* TiS2 [P63mc]: optPBE-vdW volume 20.3 Å^3/atom [experimental value: TiS2 (C2/m): volume 39.12 Å³/atom (diffraction)]
* thortveitite-type scandium digermanate, vanadium atom occupying a Ge lattice site, 1-in-6 replacement: PBEsol ΔE<sub>sub</sub> -1.67 eV
* Al<sub>2</sub>Ta<sub>4</sub>CN [No. 164], (11-20)-oriented surface, 4.5 Å thick layer: r2SCAN+SOC calculated band gap 0.00 eV
* Al<sub>4</sub>Ga<sub>2</sub>N<sub>3</sub>P<sub>3</sub> [No. 156], Cu<sub>i</sub><sup>0</sup>, pure-element reservoirs, 48-atom supercell: PBEsol (remark: doubtful) ΔE<sub>f</sub> 1.74 eV
* nickel indium tin antimonide Ni<sub>6</sub>In<sub>2</sub>SnSb [No. 3], Pb<sub>In</sub> (site 2 of 2), 1-in-6 replacement: rev-vdW-DF2 density of electronic states g(E) within roughly 0.4 eV on either side of the Fermi level 0.602 states/eV per atom
* zirconium tantalum aluminum carbide ZrTaAlC [No. 186]: HSE12s density of electronic states g(E) within roughly 0.4 eV on either side of the Fermi level 0.271 states/eV per atom, G<sub>H</sub> 126.9 GPa, VRH Young's modulus 306.0 GPa, elastic stiffness constant C<sub>11</sub> 347.4 GPa, elastic stiffness constant C<sub>12</sub> 84.38 GPa, elastic stiffness constant C<sub>13</sub> 102.8 GPa
* sodium lithium hafnium oxide Na<sub>2</sub>Li<sub>2</sub>HfO<sub>4</sub> [No. 12], V<sub>Li</sub><sup>0</sup>, supercell of 27 atoms: r2SCAN calculated largest energy gap near the Fermi level 3.877 eV, calculated HOMO-LUMO gap 0.000 eV
* zircon-type ytterbium vanadate, (110)-oriented surface, 4.9 Å thick layer: PBEsol largest on-site spin moment 0.757 μ_B
* sodium silver fluoride NaAgF<sub>2</sub> [No. 194], V<sub>Ag</sub><sup>0</sup>, pure-element reservoirs, 32-atom supercell: HSE06 (remark: doubtful: it includes the strain energy of another functional's geometry) ΔE<sub>f</sub> 1.30 eV
* CoLaPoO<sub>6</sub> [No. 149], (11-20)-oriented surface, 5.2 Å thick layer: optPBE-vdW largest on-site spin moment 1.152 μ_B
* intermetallic La<sub>3</sub>Cu<sub>2</sub>Al<sub>3</sub> [No. 11]: SOGGA density of electronic states g(E) within roughly 0.4 eV on either side of the Fermi level 0.783 states/eV per atom
* Ni3Fe [R-3m], (11-20) surface, 7.4 Å film: r2SCAN electron work function 4.14 eV